First-principles data

PBEsol gives monoclinic Cu₃AlGa₂O₆ (C2/m, no. 12) a total (electronic + ionic) dielectric constant of 10.
r²SCAN gives orthorhombic Cs₂Au₂ZnHgTe₄ (C222, no. 21) a relative permittivity εr (electronic contribution, averaged over directions) of 6.206 and a n∞ (orientational average) of 2.491.
PBEsol predicts that orthorhombic CdZn₇Se₂Te₆ (Pmm2, no. 25) (ε_biax = +1.6% in the (010) plane) has an average volume per atom of 28 Å3/atom.
SevenNet-l3i5+D3(BJ) (machine-learned potential) gives Hg3GeO4 (P1) a bulk modulus of 38 GPa.
r²SCAN gives tetragonal LaSc₂InN₄ (P4/mmm, no. 123) a mass density of 5.977 g/cc, a mean NN distance of 2.393 Å, a lattice parameter a of 4.787 Å, a unit-cell edge length c of 4.846 Å and a mean bond length between the La site and its 6 nearest neighbours of 2.403 Å.
SevenNet-l3i5 (machine-learned potential) predicts that monoclinic MgSn₄Se₅ (C2/m, no. 12) has a VRH shear modulus G of 21.73 GPa, a polycrystalline Young's modulus (Hill) of 56.43 GPa, an isotropic Poisson ratio (VRH) of 0.298, a speed of sound (longitudinal, polycrystalline) of 3.685 km/s, a vt (polycrystal) of 1.976 km/s and a Debye temperature from elastic constants of 219.9 K.
HSE12+SOC predicts that zinc-blende GeC (F-43m) has a calculated energy band gap of 2.7 eV.
optPBE-vdW gives monoclinic Cs₂RbKF₄ (P2/m, no. 10) an enthalpy of formation of -2.9 eV per atom.
PBEsol gives tetragonal Ag₂CdSiO₄ (I4̄2m, no. 121) (remark: without LO-TO splitting) a highest Γ-point phonon frequency of 849 cm-1.
PBEsol predicts that orthorhombic Sr₂Bi₂Se₇ (Imma, no. 74) has an enthalpy of formation of -0.8 eV per atom.
optB86b-vdW predicts that cubic RhPtGe (F4̄3m, no. 216) has an average volume per atom of 16 Å3/atom.
PET-MAD-S 1.6 (machine-learned potential) gives tetragonal AlBP₂ (P4̄m2, no. 115) (at 4 GPa) a minimum optical phonon frequency ω_min at the Γ point (imaginary modes negative) of 200.2 cm-1.
PET-OMat-S (machine-learned potential) gives tetragonal ZrTaNb₂N₄ (P4mm, no. 99) a VRH shear modulus G of 103.8 GPa, a polycrystalline Young's modulus (Hill) of 277.3 GPa, a C11 of 459.2 GPa, a C12 of 281.4 GPa, a C13 of 152.1 GPa and a C33 of 458.5 GPa.
MACE-MPA-0 (machine-learned potential) predicts that orthorhombic VNi₂ (Cmcm, no. 63) (lattice parameters set to NbNi₂ values) has an ω_max(Γ) of the simulation cell of 193.8 cm-1.
v2-sregTM predicts that orthorhombic Ga₅NP₃As (Imm2, no. 44) has a conduction-band effective mass of 0.11 m_0.
r²SCAN predicts that tetragonal InAl₂P₃ (I4̄m2, no. 119) (uniaxial strain ε = +1% along [001]) has a strain averaged over the two transverse directions of -0.329 %.
LDA predicts that hexagonal Sc₂AsTe (P6₃/mmc, no. 194) (ε_biax = -3% in the (0001) plane) has a near-Fermi-level density of states (DOS, window half-width ≈ 0.2 eV) of 0.497 states/eV per atom, a strain-induced change in total energy of 17.57 meV per atom and an average of the two in-plane principal stresses (tension taken as positive) of -4.460 GPa.
PBEsol predicts that monoclinic BAl₂As₂Sb (Pm, no. 6) has a conduction-band effective mass of 0.35 m_0.
PBEsol predicts that trigonal AcHgO₆I (P312, no. 149) (ε_biax = +2% in the (101̄0) plane) has a calculated direct gap Eg,dir of 1.451 eV.
HSE06 predicts that orthorhombic PdO₂F (C222₁, no. 20) has an average volume per atom of 12 Å3/atom.
r²SCAN gives tetragonal Al₄PAs₂Sb (I4̄, no. 82) a C13 of 53.74 GPa, a C33 of 112.0 GPa, a C44 of 55.11 GPa, an isotropic Poisson ratio (VRH) of 0.255, a theoretical Vickers hardness (Hv, empirical model) of 6.477 GPa and a speed of sound (longitudinal, polycrystalline) of 6.030 km/s.
In the lab, Al (phase not stated) shows a band gap of 0 eV (a metal, no gap). PBEsol gives hexagonal aluminum (P6/mmm, no. 191) a calculated energy band gap of 0.0 eV.
PET-OMat-S (machine-learned potential) predicts that Ga4AsSb3 (P3m1) (on the lattice of In4AsSb3) has a minimum optical phonon frequency ω_min at the Γ point (imaginary modes negative) of 37.39 cm-1.
MACE-MPA-0 (machine-learned potential) gives monoclinic Ba₃SiSe₂S₂O (Cm, no. 8) an enthalpy of formation of -1.9 eV per atom.
PET-OMat-S (machine-learned potential) predicts that BaLi3 (Pmmm) has a VRH shear modulus G of 6.92 GPa, a polycrystalline Young's modulus (Hill) of 17.07 GPa, an isotropic Poisson ratio (VRH) of 0.233, a speed of sound (longitudinal, polycrystalline) of 3.058 km/s, a vt (polycrystal) of 1.805 km/s and a Debye temperature from elastic constants of 189.8 K.
PET-OMAD-S (machine-learned potential) predicts that monoclinic Cs₃Bi₃SeS₅ (Cm, no. 8) has a bulk modulus of 36 GPa.
PBEsol+SOC predicts that tetragonal PtNi₅Sn₂ (I4/mmm, no. 139) (remark: doubtful: the average over energy may be far from the value at the Fermi level itself, and can even change the other way) has a near-Fermi-level density of states (DOS, window half-width ≈ 0.2 eV) of 0.579 states/eV per atom.
In experiments on CuInS2 (I-42d) at ambient pressure, the highest zone-centre phonon is 328 cm⁻¹ (infrared spectroscopy). PBEsol predicts that roquesite (copper indium sulfide) (at 3 GPa) (remark: without LO-TO splitting) has a highest Γ-point phonon frequency of 338 cm-1.
r²SCAN gives trigonal HfTa₃C₂N₂ (P3m1, no. 156) a lattice parameter a of 3.082 Å, a unit-cell edge length c of 11.26 Å, a mass density of 13.87 g/cc and a mean NN distance of 2.255 Å.
LDA gives tetragonal MoRu₂Al (P4/mmm, no. 123) an average volume per atom of 13 Å3/atom.
HSE06 gives tetragonal Rh₂Co₄AlGa₅ (I4/mmm, no. 139) a calculated energy band gap of 0.0 eV.
HSE06 gives tetragonal MgTl₂SiTe₄ (I4̄2m, no. 121) a lattice parameter a of 8.587 Å, a unit-cell edge length c of 7.022 Å, a mass density of 6.231 g/cc, a mean NN distance of 2.812 Å, a shortest Mg nearest-neighbour distance of 2.817 Å and a largest Mg–ligand distance in the first coordination shell of 2.817 Å.